Calculated properties

HSE06@PBE gives orthorhombic InGaAl4P6 (C222) (-1.5% uniaxial strain along [010]) a calculated band gap of 2.2 eV.
DFT-PBEsol predicts that tetragonal PbSnO3 (lead metastannate) (P4mm) has a volume of 14 Å³ per atom. Experiment gives PbSnO3 (Fd-3m) a volume of 15.39 Å³/atom (diffraction).
DFT-PBEsol gives trigonal ordered Al0.25Ga0.75N (P3m1) (-2.25% uniaxial strain along [11-20], other dimensions held) (remark: without LO-TO splitting) a highest zone-center phonon frequency of 774 cm⁻¹.
DFT-PBEsol gives orthorhombic Fe2NF2Cl (Pmmm) (on the lattice of Ti2NF2Cl) a net magnetic moment of 1.1 μB per atom.
DFT-PBEsol predicts that rhombohedral ordered Al1.5Ga0.5O3 (R3) (+2% biaxial strain in the (0001) plane) has a lattice constant a of 4.929 Å, a lattice constant c of 12.98 Å, a density of 4.501 g/cm³, a mean distance to the nearest neighbour of 1.896 Å, a shortest distance from O to its first shell of neighbours of 1.889 Å and a longest distance from O to its first shell of neighbours of 2.114 Å.
optB88-vdW gives HfPtSi (F-43m) a bulk modulus of 162 GPa.
DFT-PBE gives hexagonal Rb5CuSe3 (P-62m) (+2% biaxial strain in the (11-20) plane) a mean electron effective mass of 0.22 electron masses.
DFT-r2SCAN predicts that trigonal NbZr2O6 (P-3m1) (+1.2% biaxial strain in the (0001) plane) has a calculated band gap of 0.0 eV.
DFT-r2SCAN gives ZnO (P4/mmm) (-3% biaxial strain in the (001) plane) (remark: doubtful: the gap is so narrow that the bands may be crossed or inverted) a calculated smallest direct gap of 2.660 eV. In the lab, unstrained ZnO (wurtzite, P63mc) shows a band gap of 3.37 eV (bulk).
RPBE+D3 gives GeSSe (P3m1) (-0.8% biaxial strain in the (0001) plane) an energy relative to the unstrained cell of 1.524 meV/atom and a mean in-plane stress, positive in tension of -1.275 GPa.
DFT-PBEsol predicts that hexagonal close-packed aluminum has a volume of 16 Å³ per atom. Measurements on Al (Fm-3m) find a volume of 16.41 Å³/atom (diffraction).
DFT-PBEsol gives YPd4B (P6/mmm) a formation energy of -0.6 eV per atom.
WC predicts that orthorhombic GeBi2Se2Te2 (Imm2) has a volume of 31 Å³ per atom.
PBE+D3(BJ) gives rhombohedral PbSiSb2 (R3m) a volume of 34 Å³ per atom.
PBEsol+D3 gives tetragonal ordered CdS0.5Se0.5 (P4/mmm) (+0.8% uniaxial strain along [001]) an energy relative to the unstrained cell of 0.645 meV/atom and a uniaxial stress, positive in tension of 1.114 GPa.
MACE-MPA-0+D3(BJ) (machine-learned potential) predicts that alpha-quartz-type beryllium fluoride (+1.5% biaxial strain in the (0001) plane, other dimensions held) has a lowest optical phonon at the zone centre (negative if imaginary) of 86.04 cm⁻¹.